We ran vdW-DF-cx on rhombohedral BiRuAl₂O₆ (space group #146) (5 GPa) and found that its V/N is 10.3 Å^3/atom. When tetragonal GeSi₃ (space group #115) (biaxially strained by +1.2% in the (100) plane) is calculated with PET-OMAD-S (machine-learned potential), the V/N is 21.0 Å^3/atom. We ran LDA on monoclinic hafnium(IV) oxide (space group #14) and found that its V/N is 11.0 Å^3/atom. Experiment gives HfO2 (P21/c) a volume of 11.53 Å³/atom (diffraction). When trigonal Al₃P₂Sb (space group #156) is calculated with PET-OMat-S (machine-learned potential), the V/N is 23.7 Å^3/atom. When orthorhombic ScMnB₃C (space group #55) is calculated with PBE, the V/N is 8.4 Å^3/atom. We ran PET-OMat-S (machine-learned potential) on BaAl2SnO6 (space group P4/mmm) and found that its V/N is 11.1 Å^3/atom. When monoclinic NaLiC₂ (space group #15) (biaxially strained by -0.75% in the (001) plane) is calculated with MACE-MPA-0 (machine-learned potential), the V/N is 14.5 Å^3/atom. We ran GFN1-xTB (tight binding) on trigonal Si₂GeSn (space group #156) (biaxially strained by +2.4% in the (11-20) plane) and found that its V/N is 25.4 Å^3/atom.